Q: What does PET-OMAD-S (machine-learned potential) give for tetragonal NaYZnN2 (I4mm) (remark: without LO-TO splitting)?
A: The highest optical phonon frequency at Γ is 792 cm⁻¹.

Task: estimate the PET-OMat-S (machine-learned potential) result for orthorhombic Pd2GeSi (Pmn2_1) (remark: without LO-TO splitting).
Answer: highest optical phonon frequency at Γ 348 cm⁻¹

Task: estimate the MACE-MPA-0 (machine-learned potential) result for monoclinic MoAg (P2_1/m) (remark: without LO-TO splitting).
Answer: highest optical phonon frequency at Γ 166 cm⁻¹

Q: What does PET-OMat-S (machine-learned potential) give for monoclinic InGaS3 (Cm) (remark: without LO-TO splitting)?
A: The highest optical phonon frequency at Γ is 373 cm⁻¹.

Task: estimate the GGA-PBE result for trigonal V2Mn (P-3m1) (remark: without LO-TO splitting).
Answer: highest optical phonon frequency at Γ 294 cm⁻¹

Task: estimate the GGA-PBEsol result for TaWC (P3m1) (remark: without LO-TO splitting).
Answer: highest optical phonon frequency at Γ 682 cm⁻¹

Q: What does PET-OMat-S (machine-learned potential) give for monoclinic PdNiSi2 (P2_1) (remark: without LO-TO splitting)?
A: The highest optical phonon frequency at Γ is 328 cm⁻¹.

Task: estimate the GGA-PBEsol result for rhombohedral Li2TaNbO6 (R-3) (remark: without LO-TO splitting).
Answer: highest optical phonon frequency at Γ 890 cm⁻¹

Q: What does GGA-PBE give for Hf5C2N3 (R-3m) (remark: without LO-TO splitting)?
A: The highest optical phonon frequency at Γ is 622 cm⁻¹.

Q: What does GGA-PBE give for tetragonal CoCu2 (I4/mmm) (remark: without LO-TO splitting)?
A: The highest optical phonon frequency at Γ is 236 cm⁻¹.

Q: What does PET-OMat-S (machine-learned potential) give for monoclinic Ti3CrCN3 (Cm) (remark: without LO-TO splitting)?
A: The highest optical phonon frequency at Γ is 683 cm⁻¹.

Task: estimate the PET-OMat-S (machine-learned potential) result for tetragonal TiMoFe2 (P4/mmm) (remark: without LO-TO splitting).
Answer: highest optical phonon frequency at Γ 302 cm⁻¹

Q: What does MACE-MPA-0+D3(BJ) (machine-learned potential) give for monoclinic SnGeSb4Te8 (Cm) (remark: without LO-TO splitting)?
A: The highest optical phonon frequency at Γ is 170 cm⁻¹.

Q: What does GGA-PBEsol give for tetragonal ScInN2 (P4/mmm) (remark: without LO-TO splitting)?
A: The highest optical phonon frequency at Γ is 508 cm⁻¹.

Task: estimate the MACE-MPA-0 (machine-learned potential) result for trigonal Ru2Ni (P-3m1) (remark: without LO-TO splitting).
Answer: highest optical phonon frequency at Γ 207 cm⁻¹

Q: What does MACE-MPA-0 (machine-learned potential) give for trigonal CoCuAl3 (P3m1) (remark: without LO-TO splitting)?
A: The highest optical phonon frequency at Γ is 359 cm⁻¹.

Task: estimate the GGA-PBE result for SnSi2Ge3 (I-4m2) (remark: without LO-TO splitting).
Answer: highest optical phonon frequency at Γ 377 cm⁻¹

Task: estimate the MACE-MPA-0 (machine-learned potential) result for rhombohedral InAlO3 (R3m) (remark: without LO-TO splitting).
Answer: highest optical phonon frequency at Γ 620 cm⁻¹

Task: estimate the rigid-ion Morse (force field) result for monoclinic MgSiO3 (C2/m) (remark: without LO-TO splitting).
Answer: highest optical phonon frequency at Γ 983 cm⁻¹
Experiment gives MgSiO3 (R-3) a highest zone-centre phonon of 802 cm⁻¹ (powder, 293 K, Raman spectroscopy).

Q: What does PET-MAD-S 1.6 (machine-learned potential) give for trigonal LiSbTe2 (P-3m1) (remark: without LO-TO splitting)?
A: The highest optical phonon frequency at Γ is 234 cm⁻¹.

Task: estimate the GGA-PBEsol result for trigonal MgZnSe2 (P3m1) (remark: without LO-TO splitting).
Answer: highest optical phonon frequency at Γ 292 cm⁻¹

Task: estimate the MACE-MPA-0 (machine-learned potential) result for rhombohedral GdAgS2 (R3m) (remark: without LO-TO splitting).
Answer: highest optical phonon frequency at Γ 276 cm⁻¹

Task: estimate the PET-OMat-S (machine-learned potential) result for MnPdNiAl (P4mm) (remark: without LO-TO splitting).
Answer: highest optical phonon frequency at Γ 305 cm⁻¹

Q: What does PET-MAD-S 1.6 (machine-learned potential) give for WMoSi4 (C2/m) (remark: without LO-TO splitting)?
A: The highest optical phonon frequency at Γ is 435 cm⁻¹.

Q: What does MACE-MPA-0 (machine-learned potential) give for trigonal AgCuAl (P3m1) (remark: without LO-TO splitting)?
A: The highest optical phonon frequency at Γ is 257 cm⁻¹.

Task: estimate the PET-OMAD-S (machine-learned potential) result for tetragonal Pb5S4Se (I4/mmm) (remark: without LO-TO splitting).
Answer: highest optical phonon frequency at Γ 201 cm⁻¹

Q: What does GGA-PBEsol give for tetragonal TaRuNiAl (P4mm) (remark: without LO-TO splitting)?
A: The highest optical phonon frequency at Γ is 328 cm⁻¹.

Task: estimate the GGA-PBEsol result for monoclinic CdZn3O4 (Cm) (remark: without LO-TO splitting).
Answer: highest optical phonon frequency at Γ 535 cm⁻¹

Q: What does PET-OMat-S (machine-learned potential) give for ZrNb3C2N2 (P3m1) (remark: without LO-TO splitting)?
A: The highest optical phonon frequency at Γ is 690 cm⁻¹.

Task: estimate the EAM (force field) result for tetragonal CoPt3Ni2 (P4/mmm) (remark: without LO-TO splitting).
Answer: highest optical phonon frequency at Γ 245 cm⁻¹

Task: estimate the PET-MAD-S 1.6 (machine-learned potential) result for orthorhombic TiPtSi2 (Pmn2_1) (remark: without LO-TO splitting).
Answer: highest optical phonon frequency at Γ 393 cm⁻¹

Task: estimate the EAM (force field) result for TiMoAl6 (C2/m) (remark: doubtful: it relaxed to a cell whose proportions differ from the given one's by over 8%; without LO-TO splitting).
Answer: highest optical phonon frequency at Γ 281 cm⁻¹